First-principles data

Task: estimate the PET-OMat-S (machine-learned potential) result for LaLuAl2O6 (I-42m) (-1.5% (001) biaxial strain).
Answer: volume 10.4 Å³/atom

Task: estimate the r2SCAN+D4 result for rock-salt NaBr (Fm-3m).
Answer: volume 25.6 Å³/atom
Measurements on NaBr (Fm-3m) find a volume of 26.65 Å³/atom (305 K, diffraction).

Task: estimate the GGA-PBEsol result for FeCoB (Cm) (+0.8% uniaxial strain along [010]).
Answer: volume 8.6 Å³/atom

Q: What does LDA give for K5SCl3 (P-62m)?
A: The volume is 38.4 Å³/atom.

Task: estimate the GGA-PBE result for CrAsP3 (C2/c).
Answer: volume 15.9 Å³/atom

Task: estimate the rev-vdW-DF2 result for hexagonal close-packed strontium.
Answer: volume 55.4 Å³/atom
As measured, Sr (Fm-3m) has a volume of 56.32 Å³/atom (diffraction).

Task: estimate the r²SCAN result for Zn2SiGeN4 (Pc).
Answer: volume 10.8 Å³/atom

Q: What does GGA-PBEsol give for Sn2GeSiO8 (C2)?
A: The volume is 15.8 Å³/atom.

Q: What does SevenNet-0+D3(BJ) (machine-learned potential) give for Hg3PO4Br (P213)?
A: The volume is 16.9 Å³/atom.

Task: estimate the GGA-PBE result for calcite-type magnesium carbonate (+1.2% [11-20] uniaxial strain).
Answer: volume 9.7 Å³/atom
In experiments on unstrained MgCO3 (R-3c), the volume is 9.31 Å³/atom (297 K, diffraction).

Q: What does r²SCAN give for CsK3 (Fm-3m)?
A: The volume is 86.0 Å³/atom.

Q: What does r²SCAN give for ZrNbN2 (P-6m2) (-1.5% (0001) biaxial strain)?
A: The volume is 11.0 Å³/atom.

Q: What does PET-OMat-S (machine-learned potential) give for Co2PtNi2 (R3m)?
A: The volume is 12.1 Å³/atom.

Q: What does r²SCAN give for B2AlSb3 (Imm2)?
A: The volume is 21.6 Å³/atom.

Task: estimate the rSCAN result for Re3B (Cmcm) (at p = 12 GPa).
Answer: volume 12.0 Å³/atom
Experimentally, Re3B (Cmcm) at ambient pressure has a volume of 12.21 Å³/atom (diffraction).

Q: What does GGA-PBE give for Cr2Si (P-3m1) (-2.4% (11-20) biaxial strain) (remark: doubtful)?
A: The volume is 11.6 Å³/atom.